Computed values

At the GFN1-xTB (tight binding) level, rutile titanium(IV) oxide (+1% isotropic strain within the (001) plane) (remark: without LO-TO splitting) shows an ω_max(Γ) of 649 cm⁻¹. Experimentally, unstrained TiO2 (rutile, P42/mnm) has a highest zone-centre phonon of 24.78 THz (B2g mode, Raman scattering).

At the PET-OMAD-S (machine-learned potential) level, wurtzite boron monoarsenide (remark: without LO-TO splitting) shows an ω_max(Γ) of 691 cm⁻¹. In the lab, BAs (zinc blende, F-43m) shows a highest zone-centre phonon of 698 cm⁻¹ (single crystal, 294 K, Raman spectroscopy).

According to MACE-MPA-0 (machine-learned potential), Ca4ZnO5 in I4/m (remark: without LO-TO splitting) has an ω_max(Γ) of 420 cm⁻¹.

At the MACE-MPA-0 (machine-learned potential) level, orthorhombic BaSrHf₂O₆ in Imm2 (remark: without LO-TO splitting) shows an ω_max(Γ) of 768 cm⁻¹.